Computed values

Within GW (G₀W₀@r2SCAN), gamma-InSe (R3m) is found to have a calculated E_gap of 1.44 eV. Experimentally, it has a band gap of 1.22 eV (modulated reflectance at room temperature). Within r2SCAN meta-GGA, MgInAlF6 (Imma) (no spin) is found to have a calculated E_gap of 4.29 eV. LiTiF3 (Fddd) was studied in r2SCAN+U, where its calculated E_gap equals 2.12 eV. trigonal NaPF6 (P-31c) was studied in HSE06 hybrid DFT, where its calculated E_gap equals 10.12 eV.